Computed values

Calculations on CaSn₄ (space group I4/m) with r²SCAN yield a density of 6.19 g/cm³, an energy above competing phases of 142 meV/atom, a cohesive energy of 3.21 eV/atom and a states at Fermi level of 0.44 per eV per atom.
Calculations on Li₂BeF₄ (space group I4̄2m) with r2SCAN+rVV10 yield a volume of 10.5 Å³ per atom. Experiment gives Li2BeF4 (R-3) a volume of 10.82 Å³/atom (diffraction).
Calculations on CaGa₂Cl₆ (space group R3̄) with r2SCAN+rVV10 yield a volume of 28.6 Å³ per atom.
Calculations on Sr₂BiNbO₆ (space group R3) with r²SCAN yield a density of 6.23 g/cm³, an energy above competing phases of 49 meV/atom and a cohesive energy of 5.62 eV/atom.
With Boltzmann equation in r2SCAN+rVV10, we obtain for Sr₂HgO₂I₂ (space group C2/m) a mean lattice thermal conductivity in r2SCAN with dispersion forces at 300 K of 1.85 W/(m K), a lattice thermal conductivity in its worst direction at 300 K by the Boltzmann equation in r2SCAN of 0.94 W/(m K), a share of the lattice thermal conductivity that is tunnelling between modes at 300 K by the Boltzmann equation in r2SCAN of 5 %, a mean width of the phonons, as a share of their frequency, at 300 K by the Boltzmann equation in r2SCAN of 2.3 % and a ratio of the best direction's lattice thermal conductivity to the worst's at 300 K by the Boltzmann equation in r2SCAN of 2.49.
With r²SCAN, we obtain for C54-TiSi₂ a volume of 14.0 Å³ per atom. When it is measured, the volume is 14.14 Å³/atom (diffraction).
With r2SCAN+rVV10, we obtain for PtRhSeBr₅ (space group P1̄) a density of 6.24 g/cm³, an energy above competing phases of 6 meV/atom and a cohesive energy of 3.21 eV/atom.
With GGA-PBEsol, we obtain for La₃Th (space group P4/mmm) a resistivity at 300 K of 87.7 μΩ cm.
With PBEsol with the coupling to phonons, we obtain for CaHgPb (space group P63mc) a Sommerfeld coefficient γ of 2.44 mJ/(mol K²).
With r²SCAN, we obtain for ZrSnPo (space group P4/nmm) a density of 8.95 g/cm³, an energy above competing phases of 0 meV/atom, a cohesive energy of 4.31 eV/atom and a states at Fermi level of 0.18 per eV per atom.
Calculations on CaAuGe (space group P6₃/mmc) with r²SCAN yield a volume of 22.5 Å³ per atom. Experimentally, CaAuGe (Pnma) has a volume of 20.76 Å³/atom (diffraction).
Calculations on pyrite-type ZnSe₂ with HSE yield a computed band gap of 1.66 eV.
Calculations on Tl2I3Br (space group I4mm) with r2SCAN+rVV10 yield a formation energy of -0.54 eV per atom.
With time-dependent r2SCAN, we obtain for LiBaCl3 (space group Pm-3m) a main peak of electron energy loss by TDDFT of 24.5 eV.
With a learned potential, which relaxed it where DFT didn't, we obtain for ZnScTe (space group P4/nmm) a volume, as a learned potential alone relaxes it of 22.15 Å³ per atom, a formation energy, as a learned potential alone relaxes it of -0.709 eV per atom and an energy above rivals, as a learned potential alone relaxes it of 228 meV per atom.
With r2SCAN+rVV10, we obtain for RbBaBr₃ (space group R3c) a net magnetic moment of 0.00 μB per atom.
With r2SCAN+rVV10, we obtain for Li₃BiSe₃ (space group R3c) a net magnetic moment of 0.00 μB per atom.
Calculations on HBO₂ (space group R3) with r2SCAN+rVV10 yield a volume of 7.3 Å³ per atom. In the lab, HBO2 (P21/c) shows a volume of 8.87 Å³/atom (diffraction).
Calculations on T2-Ta5SiB2 (space group I4/mcm) with r²SCAN yield a share of sunlight that a flat surface absorbs of 46 %, a plasmonic quality −ε1/ε2 at 633 nm of 0.00, a reflectance at 633 nm of 52 %, a transmittance of daylight through a film 10 nm thick of 24 %, a contrast of the reflectance between polarisations at 633 nm of 2 points and a ratio of the second-greatest to the greatest of the three principal plasma energies of 1.
Calculations on K2TeI2Cl4 (space group I4/m) with r2SCAN+rVV10 yield a static dielectric constant of 7.9.
Calculations on CaNi₂Zn₂ (space group I4/mmm) with GGA-PBEsol yield a net magnetic moment of 0.00 μB per atom.
With Boltzmann equation in PET-MAD, on a structure that the potential relaxed and DFT didn't, we obtain for ThNF (space group F4̄3m) (temperature: 300) a share of the lattice thermal conductivity that is tunnelling between modes at 300 K by the Boltzmann equation in a learned potential of 4 %, a share of the heat-carrying phonons' scattering that is by four-phonon collisions at 300 K by the Boltzmann equation in a learned potential of 9 % and a free path beyond which half of the heat is carried at 300 K by the Boltzmann equation in a learned potential of 33.5 nm.
With r²SCAN, we obtain for LiSbO3 (space group Pnna) a share of the lattice thermal conductivity that is tunnelling between modes in r2SCAN at 300 K of 9 %, a ratio of the best direction's lattice thermal conductivity to the worst's at 300 K by the Boltzmann equation in r2SCAN of 1.43, a lattice thermal conductivity in its worst direction at 300 K by the Boltzmann equation in r2SCAN of 4.31 W/(m K), a mean width of the phonons, as a share of their frequency, in r2SCAN at 300 K of 3.8 %, a lattice thermal conductivity in its best direction at 300 K by the Boltzmann equation in r2SCAN of 6.14 W/(m K) and a free path beyond which half of the heat is carried at 300 K by the Boltzmann equation in r2SCAN of 31.1 nm.
Calculations on LiY₃SiSe₇ (space group P6₃) with r2SCAN, of the electrons alone, at long wavelengths yield a birefringence of 0.038 and a refractive index of 2.758.